Computed values

crystal & symmetry & system & experiment & functional & result \\
\hline
ordered Ge$_{0.75}$Sn$_{0.25}$ & P3m1 & - & - & DFT-PBE & D$_{calc}$ 5.199 g/cc; nearest-neighbor distance averaged over all atoms 2.551 Å; unit cell dimension a 4.220 Å; cell length c 6.972 Å; average Sn-site bond length (4 nearest neighbors) 2.643 Å \\
Cs$_4$BiTaBr$_{12}$ & P$\bar{3}$m1 & - & - & DFT-PBE & D$_{calc}$ 4.069 g/cc; nearest-neighbor distance averaged over all atoms 2.922 Å; unit cell dimension a 8.044 Å; cell length c 13.70 Å; mean first-shell distance ⟨R⟩ for the Br site 2.712 Å \\
LiCaInF6 & P-31c & - & - & DFT-PBE & D$_{calc}$ 3.675 g/cc; nearest-neighbor distance averaged over all atoms 2.107 Å; unit cell dimension a 5.366 Å; cell length c 9.995 Å; average In-site bond length (6 nearest neighbors) 2.101 Å \\
TaSn3S7Se & P3m1 & - & - & r2SCAN+rVV10 & D$_{calc}$ 5.130 g/cc; nearest-neighbor distance averaged over all atoms 2.557 Å; unit cell dimension a 3.611 Å; cell length c 24.09 Å; average Ta-site bond length (6 nearest neighbors) 2.519 Å \\
PbGeSe$_3$ & Cm & - & - & DFT (LDA) & D$_{calc}$ 6.511 g/cc; nearest-neighbor distance averaged over all atoms 2.549 Å; unit cell dimension a 17.46 Å; b-axis length 3.762 Å; cell length c 8.692 Å; angle between the a and c axes of the conventional cell 112.6 degrees \\
anatase HfO2 & I41/amd & - & HfO2 (phase not stated): density = 10.2 g/cm³ & DFT (r2SCAN) & D$_{calc}$ 8.430 g/cc; nearest-neighbor distance averaged over all atoms 2.051 Å; unit cell dimension a 3.979 Å; cell length c 10.47 Å; minimum distance from Hf to any other atom 2.051 Å \\
FePtCo$_6$ & P4/mmm & - & - & DFT-PBEsol & D$_{calc}$ 11.24 g/cc; nearest-neighbor distance averaged over all atoms 2.477 Å; unit cell dimension a 3.548 Å; cell length c 7.094 Å; average Co-site bond length (12 nearest neighbors) 2.509 Å \\
B2 NiGa & Pm$\bar{3}$m & -1% equibiaxial strain in (110) & - & DFT-PBEsol & D$_{calc}$ 9.088 g/cc; nearest-neighbor distance averaged over all atoms 2.463 Å; shortest Ni–neighbor distance in the first coordination shell 2.463 Å; maximum first-shell bond length around nickel 2.496 Å; out-of-plane strain normal to (110) 0.939 % \\
ordered Na$_{0.5}$Li$_{0.5}$NbO$_3$ & R32 & - & - & DFT-PBEsol & D$_{calc}$ 4.611 g/cc; nearest-neighbor distance averaged over all atoms 2.017 Å; unit cell dimension a 5.347 Å; cell length c 13.61 Å; average Na-site bond length (12 nearest neighbors) 2.738 Å \\
β-strontium carbodiimide & - & - & a = 3.973, c = 15.028 Å (293 K, diffraction) & DFT-PBE & D$_{calc}$ 3.013 g/cc; nearest-neighbor distance averaged over all atoms 1.592 Å; unit cell dimension a 4.007 Å; cell length c 15.18 Å; average Sr-site bond length (6 nearest neighbors) 2.649 Å \\
ordered Al$_{0.5}$In$_{0.5}$CuO$_2$ & P$\bar{3}$m1 & - & - & DFT-PBEsol & D$_{calc}$ 5.875 g/cc; nearest-neighbor distance averaged over all atoms 1.893 Å; unit cell dimension a 3.069 Å; cell length c 11.54 Å; average Al-site bond length (6 nearest neighbors) 1.988 Å \\
In$_2$Al$_2$N$_3$P & Pm & - & - & DFT-PBEsol & D$_{calc}$ 4.957 g/cc; nearest-neighbor distance averaged over all atoms 2.061 Å; unit cell dimension a 5.805 Å; b-axis length 3.426 Å; cell length c 6.007 Å; angle between the a and c axes of the conventional cell 90.73 degrees \\
Sn$_2$Pb$_3$Si$_3$ & R3m & - & - & DFT-PBE & D$_{calc}$ 6.047 g/cc; nearest-neighbor distance averaged over all atoms 2.722 Å; unit cell dimension a 4.482 Å; cell length c 44.67 Å; average Pb-site bond length (4 nearest neighbors) 2.789 Å \\
HfCrN2 & P-6m2 & - & - & DFT-PBEsol & D$_{calc}$ 10.99 g/cc; nearest-neighbor distance averaged over all atoms 2.102 Å; unit cell dimension a 2.862 Å; cell length c 5.505 Å; average Cr-site bond length (6 nearest neighbors) 2.050 Å \\
rock-salt yttrium(III) nitride & Fm$\bar{3}$m & - & density = 5.89 g/cm³ (X-ray density), a = 4.877 Å (NaCl type, 296 K) & DFT-PBE & D$_{calc}$ 5.795 g/cc; nearest-neighbor distance averaged over all atoms 2.452 Å; unit cell dimension a 4.904 Å; average Y-site bond length (6 nearest neighbors) 2.452 Å \\
SrAl$_2$ZrO$_6$ & P4/mmm & - & - & DFT-PBEsol & D$_{calc}$ 5.467 g/cc; nearest-neighbor distance averaged over all atoms 1.978 Å; unit cell dimension a 3.679 Å; cell length c 7.378 Å; average Sr-site bond length (12 nearest neighbors) 2.719 Å \\
Pd2NiAg2Cu7 & Pmm2 & - & - & DFT (LDA) & D$_{calc}$ 10.51 g/cc; nearest-neighbor distance averaged over all atoms 2.548 Å; unit cell dimension a 3.647 Å; b-axis length 3.670 Å; cell length c 11.01 Å; average Pd-site bond length (12 nearest neighbors) 2.581 Å \\
Re2SSe2Te & P3m1 & - & - & PBE+D3(BJ) & D$_{calc}$ 9.620 g/cc; nearest-neighbor distance averaged over all atoms 2.507 Å; unit cell dimension a 3.288 Å; cell length c 12.72 Å; average Re-site bond length (6 nearest neighbors) 2.544 Å \\
tungsten monophosphide & P6$_3$/mmc & at a pressure of 10 GPa & WP (MnP-type, Pnma) at ambient pressure: density = 12.3 g/cm³ & DFT-PBE & D$_{calc}$ 12.68 g/cc; nearest-neighbor distance averaged over all atoms 2.439 Å; minimum distance from W to any other atom 2.439 Å \\
Pb$_2$ZnS$_2$Se & P3m1 & - & - & DFT-PBE & D$_{calc}$ 6.806 g/cc; nearest-neighbor distance averaged over all atoms 2.727 Å; unit cell dimension a 4.084 Å; cell length c 10.52 Å; average Zn-site bond length (6 nearest neighbors) 2.782 Å \\
ordered In$_{0.5}$Al$_{0.5}$P$_{0.5}$As$_{0.5}$ & P3m1 & - & - & DFT-PBE & D$_{calc}$ 4.130 g/cc; nearest-neighbor distance averaged over all atoms 2.488 Å; unit cell dimension a 4.114 Å; cell length c 20.39 Å; average Al-site bond length (4 nearest neighbors) 2.474 Å \\
NbW$_2$Mo & C2/m & C2/m ordered phase, 44% dissimilar pairs & - & DFT-PBEsol & D$_{calc}$ 14.45 g/cc; nearest-neighbor distance averaged over all atoms 2.740 Å; unit cell dimension a 5.492 Å; b-axis length 8.967 Å; cell length c 5.510 Å; angle between the a and c axes of the conventional cell 109.5 degrees \\
TaV$_6$N$_7$ & R$\bar{3}$ & - & - & DFT-PBEsol & D$_{calc}$ 7.833 g/cc; nearest-neighbor distance averaged over all atoms 1.945 Å; unit cell dimension a 7.775 Å; cell length c 7.103 Å; average V-site bond length (6 nearest neighbors) 2.070 Å \\
CaFeCO$_2$ & P4/mmm & - & - & DFT-PBE & D$_{calc}$ 4.087 g/cc; nearest-neighbor distance averaged over all atoms 2.053 Å; unit cell dimension a 3.967 Å; cell length c 3.613 Å; average Ca-site bond length (12 nearest neighbors) 2.724 Å \\